When unstrained BaTiO3 (P4mm) is measured, the refractive index is 2.4 (average index). When unstrained BaTiO3 (tetragonal perovskite, P4mm) is measured, the electronic permittivity is 5.3 (single crystal, ellipsometry). When unstrained BaTiO3 (tetragonal, P4mm) is measured, the size of the birefringence is 0.073 (single crystal, 293 K, average of four crystals, optically negative).
Q: What does DFT (PBE) give for tetragonal perovskite BaTiO3 (uniaxial [001] strain of -0.5%)?
A: The lowest zone-center optical phonon frequency (negative if imaginary) is -137.0 cm-1, the direction-averaged optical dielectric constant is 5.944, the n_avg (long-wavelength limit, mean over directions) is 2.438 and the birefringence Δn (ne − no) is -0.199.